First-principles data

Q: What does PET-OMat-S+D3(BJ) (machine-learned potential) give for Al$_{2}$SeS [No. 187]?
A: The VRH shear modulus G is 18.36 GPa, the E$_{Hill}$ is 46.20 GPa, the second-order elastic constant C$_{11}$ is 97.44 GPa, the second-order elastic constant C$_{12}$ is 30.19 GPa, the second-order elastic constant C$_{13}$ is 11.25 GPa and the second-order elastic constant C$_{33}$ is 33.04 GPa.

Task: estimate the DFT (LDA) result for InGa$_{3}$Al$_{2}$N$_{6}$ [No. 156].
Answer: calculated band gap 1.09 eV

Q: What does PBE+U give for TlMnTiF$_{7}$ [No. 63]?
A: The largest local magnetic moment (spin contribution) is 4.680 μ_B.

Q: What does PBE+D3 give for Cu2InGaO4 [P-3m1]?
A: The VRH shear modulus G is 41.03 GPa, the E$_{Hill}$ is 111.6 GPa, the second-order elastic constant C$_{11}$ is 173.5 GPa, the second-order elastic constant C$_{12}$ is 77.50 GPa and the second-order elastic constant C$_{13}$ is 96.93 GPa.

Task: estimate the DFT-PBEsol result for LuScInN$_{3}$ [No. 44].
Answer: calculated band gap 1.04 eV

Task: estimate the DFT-r2SCAN result for LaPd$_{3}$B [No. 221] (at a pressure of 4 GPa).
Answer: density of states within about 0.2 eV of the Fermi energy 0.814 states/eV per atom, second-order elastic constant C$_{11}$ 207.8 GPa, second-order elastic constant C$_{12}$ 128.6 GPa and second-order elastic constant C$_{44}$ -35.07 GPa

Experiment gives Ga2O3 (β, C2/m) a smallest direct gap of 4.9 eV (ARPES).
Task: estimate the MS2 result for Ga$_{2}$O$_{3}$ [No. 148].
Answer: calculated min. direct gap 3.137 eV

Q: What does DFT-PBE give for CsRbH2 [R-3m]?
A: The second-order elastic constant C$_{33}$ is 19.62 GPa, the second-order elastic constant C$_{44}$ is 8.40 GPa, the Poisson's ratio ν$_{H}$ in the Hill approximation is 0.203, the v$_{L}$ (polycrystal) is 2.597 km s⁻¹, the transverse sound velocity v$_{t}$ of the polycrystalline aggregate is 1.585 km s⁻¹ and the Debye temperature Θ$_{D}$ from the average sound velocity is 166.9 K.

Task: estimate the GFN1-xTB (tight binding) result for CuPt-ordered Ga$_{2}$PAs [No. 160].
Answer: average volume per atom 23.2 Å³/atom

Q: What does DFT-PBEsol give for Cr$_{4}$ZrMo$_{3}$N$_{8}$ [No. 8] (-3.6% strain applied along the [010] axis)?
A: The lattice constant a is 22.21 Å, the b is 2.701 Å, the unit-cell edge length c is 4.907 Å, the density is 8.081 g cm⁻³, the ⟨d$_{NN}$⟩ is 2.036 Å and the minimum first-shell distance around Zr is 2.178 Å.

In experiments on unstrained SnSe2 (P-3m1), the volume is 25.73 Å³/atom (diffraction).
Q: What does vdW-DF give for CdI2-type SnSe$_{2}$ ((0001) biaxial strain, ε = +2%)?
A: The average volume per atom is 31.0 Å³/atom.

Task: estimate the SevenNet-0 (machine-learned potential) result for Fe$_{2}$Co$_{3}$PtNi$_{6}$ [No. 6].
Answer: heat of formation -0.01 eV/atom

Task: estimate the DFT-PBE result for α-Si3N4 [P31c] (-2.25% biaxial strain in the (0001) plane).
Answer: average in-plane stress (σ$_{xx}$ + σ$_{yy}$)/2 (tensile > 0) -10.91 GPa

Q: What does PET-OMat-S (machine-learned potential) give for Al$_{2}$AsSb [No. 115]?
A: The average volume per atom is 26.7 Å³/atom.

Q: What does DFT (LDA) give for KCdSb [No. 129] (remark: doubtful: the k-mesh, or the interpolation on it, may be too coarse)?
A: The lowest q = 0 optical phonon frequency ν$_{opt}$ (minus sign if imaginary) is 32.71 cm⁻¹.

Q: What does SevenNet-l3i5 (machine-learned potential) give for HfZr [No. 187]?
A: The average volume per atom is 23.0 Å³/atom.

When unstrained ZnSe (wurtzite, P63mc) is measured, the band gap is 2.8 eV (0 K, direct).
Task: estimate the HSE06@PBE result for ZnSe [No. 186] (at the lattice parameters of ZnS).
Answer: calculated min. direct gap 2.954 eV

Task: estimate the DFT-PBEsol result for AgZn2InS4 [I-42m].
Answer: hole conductivity effective mass (directional harmonic mean) 0.312 mₑ

Q: What does DFT-PBEsol give for LiSc [No. 129] (ordering with P4/nmm symmetry, 17% of pairs unlike)?
A: The density of states within about 0.2 eV of the Fermi energy is 1.241 states/eV per atom.

Q: What does GW (G0W0 from PBEsol) give for zinc-blende SiGe [No. 216] (at a pressure of 3 GPa)?
A: The calculated min. direct gap is 3.151 eV.

Task: estimate the PW91 result for K2TaNbO6 [R3m].
Answer: m$_{e}$* 0.59 mₑ

Task: estimate the DFT-PBE result for TiFePt$_{3}$Ni$_{3}$ [No. 115].
Answer: average volume per atom 13.4 Å³/atom

Task: estimate the TPSS result for CdZnO$_{2}$ [No. 123] (remark: doubtful).
Answer: density of states within about 0.2 eV of the Fermi energy 0.034 states/eV per atom

Q: What does DFT-r2SCAN give for TiNbAl$_{4}$ [No. 38]?
A: The density of states within about 0.2 eV of the Fermi energy is 0.379 states/eV per atom.

Task: estimate the DFT-PBE result for Ru$_{5}$Pt [No. 187].
Answer: density of states within about 0.2 eV of the Fermi energy 0.964 states/eV per atom, VRH shear modulus G 154.4 GPa, E$_{Hill}$ 394.8 GPa, second-order elastic constant C$_{11}$ 530.0 GPa, second-order elastic constant C$_{12}$ 182.5 GPa and second-order elastic constant C$_{13}$ 174.4 GPa

Task: estimate the revPBE result for Ga$_{4}$PAs$_{3}$ [No. 156].
Answer: average volume per atom 23.7 Å³/atom

Q: What does DFT-PBEsol give for Pt$_{10}$GaAlP$_{2}$ [No. 47]?
A: The heat of formation is -0.57 eV/atom.

Task: estimate the DFT-r2SCAN result for rhombohedral GaLaO3 [R-3c].
Answer: lowest q = 0 optical phonon frequency ν$_{opt}$ (minus sign if imaginary) 35.64 cm⁻¹

In the lab, Ca (Fm-3m) at ambient pressure shows a = 5.582 Å (293 K). In the lab, Ca (α fcc, Fm-3m) at ambient pressure shows a density of 1550 kg/m³ (298 K).
Task: estimate the DFT-PBE result for fcc Ca [Fm-3m] (at 8 GPa).
Answer: lattice constant a 5.014 Å, density 2.112 g cm⁻³, ⟨d$_{NN}$⟩ 3.546 Å, minimum first-shell distance around Ca 3.546 Å, longest Ca–X distance (X = first-shell neighbor) 3.546 Å and volume strain ε$_{V}$ -25.25 %

Task: estimate the DFT-PBE result for PdRu$_{3}$Ge$_{2}$Si$_{2}$ [No. 6].
Answer: average volume per atom 14.6 Å³/atom

Q: What does rev-vdW-DF2 give for WMoSe$_{4}$ [No. 187] ((0001) biaxial strain, ε = +2.4%)?
A: The m$_{e}$* is 0.75 mₑ.

Q: What does DFT-PBEsol give for Ga5P4As [R3m]?
A: The average volume per atom is 20.6 Å³/atom.